First-principles data

According to rigid-ion Morse (force field), BaSrTiSnO6 (Pmmm) (remark: doubtful: the cell and its end members may not have kept one structure) has a formation energy referenced to the P4/mmm phases of Ba2TiSnO6 and Sr2TiSnO6 of 1.850 meV/atom.
At the PBEsol level, monoclinic YScInN3 (C2/m) shows a compression modulus of 180 GPa.
According to SCAN, the (001) facet of rock-salt tin telluride (12.8 Å film) has a valence band maximum below the vacuum level of 4.13 eV.
According to PBEsol, the (10-11) surface of hcp Rh (P63/mmc) (6.2 Å film) has an average distance from each atom to its closest neighbor of 2.620 Å, a height difference between the highest and lowest nuclei in the film of 4.303 Å and a shortest interatomic contact of 2.613 Å.
According to MACE-MPA-0 (machine-learned potential), a neutral Cu monovacancy (V_Cu) in tetragonal IrCuAl4 (I422) (24-atom cell, from the pure elements) has an energy of formation of 0.91 eV.
According to PBEsol, the (100) facet of orthorhombic MoP2 (molybdenum diphosphide) (Cmc2_1) (9.4 Å film) has a surface energy per unit area of 2.56 J/m².
At the PET-OMat-S+D3(BJ) (machine-learned potential) level, an atomically thin sheet of rhombohedral Sb2Te3 (antimony telluride) (R-3m) (2 layers) shows an energy of cleavage of 0.39 J/m².
According to PBE+D3, monoclinic In2GaAlP2As2 (Pm) (remark: doubtful: it includes the strain energy of another functional's geometry) has a formation energy referenced to the Pm phases of Ga3AlP2As2 and In3AlP2As2 of 4.520 meV/atom.
According to LDA, the (101) surface of Na2Au (I4/mcm) (6.5 Å film) has an average distance from each atom to its closest neighbor of 2.827 Å, a height difference between the highest and lowest nuclei in the film of 5.189 Å and a shortest interatomic contact of 2.716 Å.
At the PBE level, trigonal Mg2Zn2Cd2SSe5 (P3m1) shows a density ρ of 4.407 g/cm^3, an average distance from each atom to its closest neighbor of 2.544 Å, an a of 4.181 Å, a unit-cell parameter c of 20.68 Å, an average nearest-neighbor distance around Zn (CN = 4) of 2.508 Å and an average nearest-neighbor distance around Cd (CN = 4) of 2.629 Å.
At the vdW-DF-cx level, As at the S position (As_S) (site 2 of 4) in trigonal InGa3S4 (P3m1) (1 in 16) (remark: doubtful: it includes the strain energy of another functional's geometry) shows a substitution energy E_sub of 2.24 eV.
At the LDA level, In substituting for Co in FeCoC2O6 (R-3) (1 in 4) shows an a of 4.639 Å, a unit-cell parameter c of 14.50 Å, an average of the 6 shortest interatomic distances from the doping site of 2.132 Å and a ΔV_atom/V_atom of 2.848 %.
At the PBEsol level, monoclinic SnGeSb2Se2Te3 (Cm) shows a volume of 29.3 Å³/atom.
According to optB88-vdW, LaScO3 (R-3c) (remark: doubtful) has an average electron effective mass of 1.23 m_0.
Experiment gives BN (P-6m2) an optical gap of 6.15 eV (nanostructure, 1 layer, 4 K, deep-UV reflectance contrast). At the SCAN level, an atomically thin sheet of hexagonal BN (boron nitride) (P-6m2) (3 layers) shows a theoretical bandgap energy of 4.91 eV.
At the PBEsol level, trigonal TiAlN2 (P3m1) shows a formation energy of -1.37 eV atom⁻¹.
As measured, undoped AlP (F-43m) has a band gap of 2.45 eV (300 K). At the HSE06 level, a neutral P vacancy in zinc-blende AlP (F-43m) (54-atom cell) shows a theoretical largest spacing between adjacent energy levels near the Fermi level of 1.413 eV, a theoretical HOMO-LUMO gap of 0.000 eV, a total spin moment per cell of 1 μ_B and a maximum local spin moment of 0.043 μ_B.
According to PBEsol, monoclinic In3Ga2Al3PN7 (Cm) has a density ρ of 5.353 g/cm^3, an average distance from each atom to its closest neighbor of 1.977 Å, an a of 22.20 Å, a lattice parameter b of 3.347 Å, a unit-cell parameter c of 5.803 Å and a ∠(a, c) of the conventional cell of 93.31 °.
In experiments on MnSi (P213), the ordered moment is 0.4 μB (cubic B20, for Mn, helimagnetic ordered state). At the r²SCAN level, B20 MnSi (P213) shows an average DOS within approximately ±0.2 eV of the Fermi level of 0.423 states/eV per atom, a spin polarisation near the Fermi level of 5.80 % and a maximum local spin moment of 2.156 μ_B.
At the PBEsol+D3 level, an atomically thin sheet of monoclinic InAlTe3 (Cm) (1 layer) shows a conduction band minimum below the vacuum level of 4.73 eV.
According to MACE-MPA-0+D3(BJ) (machine-learned potential), Ti3SiO8 (Immm) has a formation energy of -3.11 eV atom⁻¹.
According to BLYP, the (100) facet of monoclinic Pt3Au2Cu (C2/m) (12.9 Å film) has a work function Φ of 4.92 eV.
According to PBE, NiAs-type vanadium phosphide has an average DOS within approximately ±0.2 eV of the Fermi level of 0.649 states/eV per atom and an average band velocity magnitude at EF of 2.339 10⁵ m/s.
According to PBEsol, the (101) facet of tetragonal Ba3In2O6 (I4/mmm) (8.2 Å film) has a valence band maximum below the vacuum level of 4.60 eV.